compound & space group & case & observed & method & V/N [Å³ per atom] \\
\hline
TiWGe$_{2}$Si$_{2}$ & F222 & - & - & HSE06 & 14.5 \\
InGaSb$_{2}$ & P$\bar{4}$m2 & - & - & PBEsol & 31.5 \\
W$_{4}$Pt & R$\bar{3}$m & - & - & r²SCAN+SOC & 15.9 \\
Ni4PdPt3 & I4/mmm & - & - & PET-OMat-S (machine-learned potential) & 13.3 \\
A15 V$_{3}$Ir & Pm$\bar{3}$n & -3% [001] uniaxial strain & unstrained V3Ir (Pm-3n): volume = 13.70 Å³/atom (diffraction) & PBEsol & 13.0 \\
Zn3Al & Pm-3m & - & - & PBEsol & 14.8 \\
AgAl3As2Se2 & P-4m2 & - & - & LDA & 22.9 \\
AuBiTe2 & R-3m & - & - & GAM & 32.2 \\
ReVB$_{2}$ & Amm2 & - & - & r2SCAN & 9.4 \\
WNi$_{2}$ & Cmcm & - & - & PBEsol & 12.0 \\
Ga7As2Sb5 & R3m & - & - & r2SCAN & 27.1 \\
La$_{6}$InAgZn$_{4}$ & I4/mmm & -2.4% [001] uniaxial strain & - & HSE12 & 27.9 \\
TaTiGe$_{2}$Si$_{2}$ & Amm2 & - & - & PET-MAD-S 1.6 (machine-learned potential) & 15.0 \\
Na$_{2}$La$_{2}$SeS$_{3}$ & Cm & - & - & PBEsol & 25.5 \\
A15 Ta$_{3}$Si & Pm$\bar{3}$n & - & - & TM & 16.4 \\
LaIrPt & Imma & - & - & LDA & 18.5 \\